Simulation summary

| Compound | Space group | Case | experiment | Functional | Calculated band gap [eV] |
|---|---|---|---|---|---|
| NiInCu2 | No. 119 | - | - | HISS | 0.00 |
| MgZrPdAl | No. 216 | lattice fixed to that of MgZrPdZn | - | HSEsol+SOC | 0.00 |
| YNbO4 | No. 13 | at a pressure of 2.5 GPa | YNbO4 (monoclinic fergusonite, C2/c) at ambient pressure: band gap 4.55 eV (powder, UV-vis diffuse reflectance) | TASK | 4.38 |
| AlSCl | No. 2 | - | - | HISS | 5.70 |
| AgBr | P42/mnm | - | AgBr (Fm-3m): band gap 2.69 eV (an indirect gap, at 4.2 K, by optical absorption, on a pure crystal) | AM05 | 1.06 |
| FeOsC8O8 | No. 12 | - | - | r2SCAN | 2.65 |
| Zn2Ga3ScO8 | No. 166 | lattice fixed to that of Zn2Ga3AlO8 | - | HSE06 | 4.89 |
| CuAgZnSiSTe3 | No. 1 | - | - | HISS | 1.53 |